crystal; space group; case; method; calculated band gap Eg [eV]; observed
rhombohedral CsLaS₂; R-3m; -; HSE06@PBE; 3.36; -
orthorhombic Pd₄Cu₃Ga; Fmmm; -; DFT-PBEsol; 0.00; -
PdAuSn6; R-3; on the lattice of NiAuSn6; HISS; 0.00; -
orthorhombic Ta₂O₅; Pbam; -; r2SCAN0; 5.57; Ta2O5 (phase not stated): band gap = 4.2 eV (300 K)
Mg7MnO8; P4/mmm; -; LDA+U; 0.98; -
trigonal ordered In₀.₇₅Ga₀.₂₅N; P3m1; -; hybrid DFT (HSE06); 0.96; -
rhombohedral Ti₅Si; R32; P = 5 GPa; PBEsol+DMFT; 0.00; -
orthorhombic ordered Ge₁.₅Si₁.₅C; Pmm2; -2.4% strain applied along the [001] axis; hybrid DFT (HSE06); 0.49; -
cubic AlSe; Fm-3m; at the lattice parameters of InSe; hybrid DFT (HSE06); 0.00; -
orthorhombic KAu₂As; Cmcm; -; hybrid DFT (HSE06); 1.44; -
rhombohedral Ti₃MoC₃N; R3m; (10-10)-plane biaxial strain: -1.5%; hybrid DFT (HSE06); 0.00; -
monoclinic ordered Zn₀.₈Hg₀.₂S₀.₄Te₀.₆; Cm; -; hybrid DFT (HSE06); 1.52; -
orthorhombic NbTa₅Mo₆; Immm; shear strain of +5.4% between the [001] and [010] directions; DFT-PBEsol; 0.00; -
orthorhombic PdSi; -; P = 1.5 GPa; DFT-PBEsol; 0.00; PdSi (B31, Pnma) at ambient pressure: band gap = 0 eV (a metal, no gap)
trigonal Sr₂MnZnO₂SeS; P3m1; -; Hartree-Fock; 9.03; -
R-Nb₂O₅; -; +2.4% strain along [001], no Poisson relaxation; hybrid DFT (HSE06); 4.02; unstrained Nb2O5 (phase not stated): band gap = 3.4 eV (approximate)
cubic antiperovskite Ca₃GeO; -; P = 4 GPa; AM05; 0.00; Ca3GeO (Imma): optical gap = 0.8 eV (from a Tauc plot for a direct gap, at room temperature, by diffuse reflectance, on a pressed powder)
full-Heusler TiFe₂Ge; -; -; PBEsol+DMFT; 0.00; -
InB3N4; Amm2; +1.5% biaxial strain in the (010) plane, other dimensions held; DFT-PBEsol; 0.74; -
Mn2Co4AlGe; P4/mmm; -1.5% uniaxial strain along [001]; MVS; 0.00; -
La2NiSnO6; P4/mmm; -; HSEsol; 1.73; -
GeH3Cl; Cmc21; -; HSE12; 6.54; -
triclinic C₁₀H₁₆N₂Se₂; P-1; P = 1 GPa; HSE06+D3; 3.47; -
monoclinic ordered Li₂HfSe₂.₅S₀.₅; Pm; -; DFT-PBEsol; 0.84; -